Simulation summary

Task: estimate the r2SCAN+rVV10 result for C38-type manganese aluminum germanide.
Answer: largest local moment 2.53 μB, net magnetization 0.62 T, magnitude of the spin polarization at the Fermi level 46 % and ferromagnetic stabilization energy relative to the lowest competing magnetic order 31 meV per magnetic atom
Experiment gives it an ordered moment of 1.7 μB (Cu2Sb type, for Mn, M(I) site) and a saturation magnetisation of 0.369 T (tetragonal, single crystal, 298 K, magnetization curves).

Q: What does r2SCAN+rVV10 give for GaCrSe₂ in R3̄m?
A: The formation energy is -0.57 eV/atom.

Q: What does DFT (r2SCAN) give for Cu₅HgS₄ in C2 (without spin polarization)?
A: The formation energy is -0.21 eV/atom.

Task: estimate the hybrid DFT (HSE06) result for strontium thioaluminate (SrAl₂S₄) in I4̄.
Answer: theoretical minimum vertical gap between the valence and conduction bands 5.00 eV

Task: estimate the DFT-PBE result for Ce₂TiB₅ in Pmma.
Answer: volume per atom 12.2 Å^3/atom

Task: estimate the DFT (r2SCAN) result for Gd₂OsGe in Amm2.
Answer: shear modulus 32 GPa and modulus of elasticity in tension 86 GPa

Task: estimate the r2SCAN+U, with Eu²⁺ and U = 5 eV result for EuInBS₃ in C2/m.
Answer: r2SCAN+U band gap including 4f electrons 0.72 eV

Q: What does r2SCAN+rVV10 give for K₂CuBr₂Cl₂ in I4/mmm (remark: the magnetic order is undecided)?
A: The largest local moment is 0.51 μB, the net magnetization is 0.06 T, the magnitude of the spin polarization at the Fermi level is 56 % and the ferromagnetic stabilization energy relative to the lowest competing magnetic order is 1 meV per magnetic atom.

Q: What does GW (G0W0@HSE06) give for half-Heusler LiCaAs in F-43m (start: HSE06)?
A: The theoretical electronic band gap is 3.09 eV.

Task: estimate the DFT (r2SCAN) result for Rb₂O₃(ClO₄) in Amm2 (remark: the magnetic order is undecided).
Answer: net magnetization 0.10 μB/atom

Task: estimate the r2SCAN+rVV10 result for otavite (cadmium carbonate).
Answer: bulk modulus B_0 111 GPa
As measured, it has a bulk modulus of 97 GPa (calcite structure, powder, 300 K, high-pressure energy-dispersive XRD).

Task: estimate the DFT-PBE result for Ce₃In in Pm3̄m.
Answer: net magnetization 0.84 μB/atom